Simulation summary

At the r2SCAN level, ZrNbRu₂ (space group P4/mmm, #123) shows an electronic density of states near the Fermi level (within about 0.2 eV) of 0.868 states/eV per atom and a mean magnitude of the group velocity on the Fermi surface of 3.055 10⁵ m/s.
According to PBEsol, CsK2PO4 (space group I-42m) (at 5 GPa) has an atomic volume of 17 Å3/atom.
At the PBEsol level, La₂Cu₂GeSi (space group P4mm, #99) (lattice parameters set to La₂Ru₂GeSi values) shows a resistivity ρ at 300 K of 61 μΩ·cm.
According to PBEsol, TiRuCoP₂ (space group I4̄m2, #119) has a bulk elastic modulus of 222 GPa.
At the PET-OMAD-S (machine-learned potential) level, MgZnRh₂N₂ (space group P4/mmm, #123) shows a frequency of the lowest Γ-point optical mode (negative values denote imaginary frequencies) of 66.62 cm-1.
At the Tersoff (force field) level, ZnO (+1.6% (112̄0) biaxial strain) shows an atomic volume of 12 Å3/atom. In experiments on unstrained ZnO (P63mc), the volume is 11.90 Å³/atom (293 K, diffraction).
At the HSE06 level, BaAu₂SiTe₃Se (space group P1, #1) (uniaxially strained by +0.8% along [100]) shows an atomic volume of 33 Å3/atom.
At the rSCAN level, Sn5Pb4Si (space group R3m) shows an atomic volume of 36 Å3/atom.
At the HSE06 level, TiRh₂Pd (space group P4/mmm, #123) shows an atomic volume of 14 Å3/atom.
At the PBEsol level, KSeO₂Cl (space group P2₁/m, #11) (remark: doubtful) shows a harmonic mean of the directional hole effective masses of 0.779 mₑ.
According to PET-MAD-S 1.6 (machine-learned potential), ScAl₃N₄ (space group R3m, #160) has an atomic volume of 11 Å3/atom.
At the HLE17 level, Fr₂Na₃Cl₅ (space group C2/m, #12) shows a me* of 0.45 mₑ.
At the HSE06 level, NbPd2Al (space group P4/mmm) shows an enthalpy of formation of -0.7 eV atom⁻¹.
At the PBEsol level, Zr₂SeS (space group Imma, #74) (remark: doubtful) shows an energy of mixing ΔE_mix (reference states: ZrS and ZrSe, both in space group P4/nmm) of 28.28 meV atom⁻¹.
According to r²SCAN+rVV10, Pd7Cu (space group Fm-3m) has an electronic density of states near the Fermi level (within about 0.2 eV) of 1.421 states/eV per atom.
According to DSH, Co₄P₄SeS₃ (space group R3, #146) (-1.2% (101̄0) biaxial strain) has a theoretical bandgap energy of 2.1 eV.
At the HSE06 level, D022 VPd₃ shows an electronic density of states near the Fermi level (within about 0.2 eV) of 0.331 states/eV per atom, a spin polarisation of the electronic states near the Fermi level of 14.86 % and a maximum local spin moment of 1.416 μ_B.
At the HSE06 level, InAl3P3As (space group Pm) (on the lattice of GaAl3P3As) shows a theoretical Eg^dir of 2.310 eV.
According to PET-MAD-S 1.6 (machine-learned potential), Pb₂SiGe₃ (space group Cm, #8) has a bulk elastic modulus of 51 GPa.
According to r2SCAN, ZrS₂ (space group C2/m, #12) has a mean Zr–neighbor distance (6 nearest neighbors) of 2.564 Å.
According to PBEsol, Mg₂CdZnS₄ (space group P4̄2m, #111) has an enthalpy of formation of -1.1 eV atom⁻¹.
At the PBEsol level, In₅P₄As (space group Imm2, #44) shows an atomic volume of 26 Å3/atom.
According to optB88-vdW, BaCaAs₁₂ (space group Pm, #6) has a theoretical bandgap energy of 0.0 eV.
At the PBEsol level, Pt₃InSb (space group P6̄m2, #187) shows a theoretical bandgap energy of 0.0 eV.